hexagonal lithium peroxide in P6$_{3}$/mmc, No. 194 by GW (G₀W₀@PBE) → calculated band gap 5.05 eV; vs lab value: optical gap = 3.0 eV (powder, 295 K, UV/Vis diffuse reflectance)
orthorhombic ordered GaHf$_{0.5}$Zr$_{0.5}$P$_{2}$F in Imm2, No. 44, 2 GPa by r²SCAN (remark: doubtful: the gap is so narrow that the bands may be crossed or inverted) → calculated minimum vertical band gap 0.138 eV
18R-zinc sulfide by PET-OMat-S (machine-learned potential) → average volume per atom 20.2 Å^3/atom; vs lab value: ZnS (8-layer polytype, P63mc): volume = 19.71 Å³/atom (diffraction)
YGaInN3 in Cm by GW (G₀W₀@PBE) → calculated minimum vertical band gap 2.729 eV
spinel Fe$_{2}$GeO$_{4}$, 6 GPa by PBEsol → density of states within about 0.4 eV of the Fermi energy 0.452 states/eV per atom, degree of spin polarisation around E$_{F}$ -98.42 %, maximum atom-resolved spin moment 3.689 Bohr magnetons; vs lab value: Fe2GeO4 (Fd-3m) at ambient pressure: ordered moment = 4.05 μB (for Fe, 1.8 K, neutron powder diffraction)
K2Li3GaO4 in P21/c, -0.8% biaxial strain in the (001) plane by RPBE → calculated band gap 3.69 eV
Ge2P2Te, sheet by MACE-MPA-0 (machine-learned potential) (remark: without LO-TO splitting) → maximum zone-center phonon frequency (no LO-TO splitting) 325 cm^-1
TiReS2Te2 in P-6m2 by PBE+D3(BJ) → average volume per atom 20.0 Å^3/atom
orthorhombic CN$_{3}$V$_{4}$ in Pmmm, No. 47 by MACE-MPA-0 (machine-learned potential) → bulk elastic modulus 304 GPa
tetragonal As$_{2}$AuIn in P4/mmm, No. 123 by PBEsol (remark: without LO-TO splitting) → maximum zone-center phonon frequency (no LO-TO splitting) 176 cm^-1
monoclinic GeNiRu$_{3}$Si$_{3}$ in Pm, No. 6 by r²SCAN → E$_{form}$ -0.50 eV per atom
orthorhombic KNb$_{2}$O$_{6}$Sc in Amm2, No. 38 by PBEsol → average volume per atom 12.8 Å^3/atom
rhombohedral GaSi$_{2}$Ta in R3m, No. 160, 8 GPa by PBE → cell length a 3.573 Å, lattice parameter c 17.62 Å, density ρ 7.847 g/cm³, average nearest-neighbor distance 2.486 Å, average nearest-neighbor distance at the 6-coordinate Ga site 2.532 Å
orthorhombic O$_{5}$TiW in Amm2, No. 38, (001) plane strained biaxially by -3.6%, remaining dimensions unchanged by PET-OMat-S (machine-learned potential) → strain energy per atom 66.95 meV/atom, mean biaxial stress (tension positive) -24.11 GPa
Ge4Te3S, sheet by PBE → E$_{vac}$ − E$_{VBM}$ 4.34 eV
Cd3In2O6 in R3m by PBEsol → density ρ 6.736 g/cm³, average nearest-neighbor distance 2.157 Å, cell length a 3.546 Å, lattice parameter c 45.02 Å, average distance from the In site to the atoms in its nearest-neighbour shell 2.183 Å